Formula	Functional	Formation enthalpy [eV atom⁻¹]	experiment
argyrodite-type Ag$_7$AsS$_6$	r2SCAN	-0.15	formation enthalpy = -201 kJ/mol (by electromotive force measurements)